With WC, we obtain for LiO (lithium peroxide) [P-6m2] a calculated smallest direct gap of 2.271 eV. Experimentally, LiO (P63/mmc) has an optical gap of 3.0 eV (powder, 295 K, UV/Vis diffuse reflectance). Calculations on H4SnP2F2 [C2/m] with rVV10 yield a calculated smallest direct gap of 0.967 eV.